First-principles data

Within r²SCAN, rhombohedral Mg4 Se5 Zn1 [R3m, #160] (-1.5% [11̄00] uniaxial strain) is found to have an energy relative to the unstrained cell of 0.970 meV/atom and a uniaxial stress, positive in tension of -0.799 GPa.
spinel magnesium orthogermanate (+1.2% [001] uniaxial strain) was studied in PET-OMAD-S (machine-learned potential), where its volume equals 10.2 Å³/atom. In experiments on unstrained Mg2GeO4 (Fd-3m), the volume is 10.01 Å³/atom (diffraction).
trigonal Cu2 Ga2 Mg1 Ti1 [P3̄m1, #164] was studied in BEEF-vdW, where its density of states within about 0.2 eV of the Fermi level equals 0.360 states/eV per atom.
Within r2SCAN+D4, orthorhombic Cs2 I4 K1 Rb1 [Cmmm, #65] is found to have a calculated band gap of 4.38 eV.